Simulation summary

SnS (P4/m), Se substituting for S (site 1 of 2), 1 in 16; rVV10; substitution energy E_sub 0.28 eV
Fe25Ir2 (Immm, No. 71), short dopant–dopant distance; PBEsol (remark: doubtful: the cells may be in different spin or electronic states, so their differences needn't come from the stated change); energy change ΔE on forming the pair from isolated defects -0.058 eV
CeAgAs2 (P4/nmm, No. 129); HSE06; near-Fermi-level density of states (DOS, window half-width ≈ 0.2 eV) 0.258 states/eV per atom; degree of spin polarisation around EF 19.86 %; maximum site-projected spin moment 0.925 Bohr magnetons; vs observed: CeAgAs2 (orthorhombic HfCuSi2 derivative, Pbcm): ordered moment 1 μB (powder, for Ce, neutron diffraction)
Sr2PtNiO6 (R-3, No. 148), neutral strontium vacancy, periodic cell with 40 atoms; LAK; calculated gap between the highest occupied and lowest unoccupied levels 0.000 eV
Ti3Sn12S15P2Se13 (Cm), far pair; OFR2 (remark: doubtful: the moment doesn't fit the electron count, so bands are partly filled on this k-mesh); M_tot per cell 0.751 Bohr magnetons; maximum site-projected spin moment 0.072 Bohr magnetons
AgIn (P6/mmm, No. 191), substitutional lead impurity at the silver site, 1/18 substitution; PET-MAD-S 1.6 (machine-learned potential); substitution energy E_sub 1.09 eV
In2BiSbS4 (P2/m); HSE06; calculated band gap Eg 0.00 eV
TaCoTe5 (Cmcm, No. 63), ultrathin sheet, 1-layer-thick film; PBEsol; WF 4.96 eV
Po2Bi2S (R-3m), sheet, 1 layer; LDA; E_vac − E_CBM 4.41 eV
Pb3SnSSe3 (Pmm2, No. 25), substitutional arsenic impurity at the selenium site (site 2 of 3), 1/12 substitution; PBEsol; calculated gap between the highest occupied and lowest unoccupied levels 0.000 eV
FeIr9Rh2 (P4/mmm), Cu substituting for Rh, 1 in 8; r2SCAN (remark: doubtful); M_tot per cell 14.08 Bohr magnetons
Zr6AlGaSe2 (Amm2, No. 38); LDA (remark: doubtful: it includes the strain energy of another functional's geometry); heat of formation -0.73 eV atom⁻¹
Ti3InO (Cmcm, No. 63); PBEsol; heat of formation -1.25 eV atom⁻¹
Sr2Zn3InAl4 (P-4m2, No. 115), neutral aluminum vacancy (site 1 of 3), 30-atom supercell, elemental reference states; r2SCAN+SOC (remark: doubtful: it includes the strain energy of another functional's geometry); E_f 1.58 eV
AgCuHgSiSe4 (I-4), Ga substituting for Hg, 1 in 4; r2SCAN; substitution energy E_sub 0.01 eV
Na3MoCl6 (P-31c), neutral Cl vacancy, 40-atom cell; r2SCAN; M_tot per cell 13 Bohr magnetons; maximum site-projected spin moment 2.822 Bohr magnetons